We ran HSE06 on orthorhombic Ir3AgCu2Al2 (Pmmm) and found that its mean atomic volume is 13.5 Å^3/atom.
When CrPt2Zn (P4/mmm) is calculated with PBEsol, the mean atomic volume is 13.8 Å^3/atom.
When tetragonal TaFe6Al (P4/mmm) is calculated with PET-OMat-S (machine-learned potential), the mean atomic volume is 12.5 Å^3/atom.
When rhombohedral CrFeCo4Al2 (R-3m) is calculated with r²SCAN, the mean atomic volume is 11.3 Å^3/atom.
We ran PBEsol on tetragonal Na2SiMoN4 (I-4) and found that its mean atomic volume is 13.5 Å^3/atom.
We ran MACE-MPA-0 (machine-learned potential) on rhombohedral Fe3Sn2 (R-3m) and found that its mean atomic volume is 16.3 Å^3/atom.
We ran r²SCAN+D3(BJ) on trigonal ordered SnS1.5Se0.5 (P3m1) (+2% biaxial strain in the (0001) plane) and found that its mean atomic volume is 24.4 Å^3/atom.
When InBPSb (P3m1) (-1.2% uniaxial strain along [1-100]) is calculated with PBEsol, the mean atomic volume is 21.3 Å^3/atom.
We ran r²SCAN+D3(BJ)-ATM on triclinic C7H10NO5P (P-1) and found that its mean atomic volume is 9.0 Å^3/atom. As measured, C7H10NO5P (P-1) has a volume of 9.23 Å³/atom (100 K, diffraction).
We ran r²SCAN on trigonal In5GaN3Sb3 (P3m1) and found that its mean atomic volume is 21.6 Å^3/atom.
We ran LDA+SOC on tetragonal ScTa2Ga4 (I4/mmm) (-1.5% biaxial strain in the (001) plane) and found that its mean atomic volume is 16.0 Å^3/atom.
When triclinic ordered Mg0.1Zn0.3Cd0.6S0.2Te0.8 (P1) is calculated with HSE06, the mean atomic volume is 30.9 Å^3/atom.
When Mg2GaVO6 (R3) is calculated with SevenNet-l3i5 (machine-learned potential), the mean atomic volume is 10.4 Å^3/atom.
We ran PBEsol on monoclinic Ba4Mo2SO7 (C2/m) and found that its mean atomic volume is 16.4 Å^3/atom.
We ran r²SCAN+rVV10 on orthorhombic C2As2Te3 (Pnma) and found that its mean atomic volume is 29.5 Å^3/atom.
When rhombohedral GeIrF6 (R-3) is calculated with SevenNet-l3i5 (machine-learned potential), the mean atomic volume is 12.7 Å^3/atom.
We ran MS-PBEl on tetragonal U3Si (triuranium silicide) (I4/mmm) (started as C2/m) and found that its mean atomic volume is 18.2 Å^3/atom. When U3Si (Pm-3m) is measured, the volume is 20.52 Å³/atom (diffraction).
We ran PBEsol on trigonal BaZn2As2 (P-3m1) (-1% biaxial strain in the (0001) plane) and found that its mean atomic volume is 23.1 Å^3/atom. When unstrained BaZn2As2 (Pnma) is measured, the volume is 23.19 Å³/atom (diffraction).
We ran MACE-MPA-0 (machine-learned potential) on hexagonal NbAg2 (P6/mmm) and found that its mean atomic volume is 17.7 Å^3/atom.
We ran r²SCAN on monoclinic PbSn4HgSe6 (P2/m) (+1% biaxial strain in the (010) plane) and found that its mean atomic volume is 27.3 Å^3/atom.
When rhombohedral CBrN (R3m) is calculated with rVV10, the mean atomic volume is 21.2 Å^3/atom.
We ran HSE06 on Sc2In3YN6 (P3m1) and found that its mean atomic volume is 12.4 Å^3/atom.
We ran r²SCAN+SOC on TaWNb2Si4Sb4 (I4mm) and found that its mean atomic volume is 18.0 Å^3/atom.
We ran r²SCAN on orthorhombic RhSbS (Pmn2_1) (-0.75% uniaxial strain along [100]) and found that its mean atomic volume is 19.2 Å^3/atom.
We ran r²SCAN on hexagonal Cu6BiSn (P-6m2) and found that its mean atomic volume is 15.0 Å^3/atom.
We ran r²SCAN on tetragonal PbCdSn2Se4 (I4/mmm) and found that its mean atomic volume is 26.8 Å^3/atom.
When monoclinic La2YIn3S6 (C2/m) (+0.75% biaxial strain in the (010) plane) is calculated with HSE06, the mean atomic volume is 28.2 Å^3/atom.
When WCuAl (Imma) is calculated with PBEsol, the mean atomic volume is 13.2 Å^3/atom.
When triclinic C14H12O8S4 (P-1) (-2% biaxial strain in the (001) plane) is calculated with HSE06+D3, the mean atomic volume is 11.2 Å^3/atom. In experiments on unstrained C14H12O8S4 (P-1), the volume is 11.43 Å³/atom (100 K, diffraction).
When hexagonal Cd2WNbN4 (P-6m2) (at 2.5 GPa) is calculated with PBEsol, the mean atomic volume is 11.4 Å^3/atom.
We ran PET-OMat-S (machine-learned potential) on tetragonal TiNbSb (P4/nmm) and found that its mean atomic volume is 18.9 Å^3/atom.
We ran PET-OMat-S (machine-learned potential) on TaRu8 (I4/mmm) (+0.5% uniaxial strain along [001]) and found that its mean atomic volume is 14.3 Å^3/atom.